Calculated properties

CoFeN2 (I-42d); r²SCAN; volume: 10.3 Å³/atom
CsRbSn2I4Br2 (Pmc21); r2SCAN+rVV10; volume: 42.0 Å³/atom
RbTaSe2 (P6_3/mmc); r2SCAN+rVV10; volume: 23.4 Å³/atom
Y4Bi3Sb (Pm-3m); r2SCAN+rVV10; volume: 30.8 Å³/atom
KSnCl3 (P2_12_12_1); r2SCAN+rVV10; volume: 28.4 Å³/atom
Sr2CuO3 (Immm); r2SCAN+U; volume: 14.5 Å³/atom; vs experiment: volume 14.54 Å³/atom (diffraction)
CaY14HfON15 (Pmma); r2SCAN+rVV10; volume: 14.3 Å³/atom
KHg2GaS4 (I222); r2SCAN+rVV10; volume: 25.3 Å³/atom
CuGaSiTe4 (I-4); r2SCAN+rVV10; volume: 28.4 Å³/atom
Ba2LaO3 (Immm); r²SCAN; volume: 19.6 Å³/atom
Nb2SnC (P-3m1); r²SCAN; volume: 17.1 Å³/atom
Na6WO4(O2)2 (P31m); r²SCAN; volume: 13.5 Å³/atom
CsPt5IrTe2S10 (P2/m); r2SCAN+rVV10; volume: 28.6 Å³/atom
Zn6SbIO12 (R-3); r2SCAN+rVV10; volume: 11.3 Å³/atom
Ba3Bi2O8 (C2/c), treated as non-magnetic; r²SCAN; volume: 18.5 Å³/atom
BaMg16Zn15Te32 (I-42m); r²SCAN; volume: 31.9 Å³/atom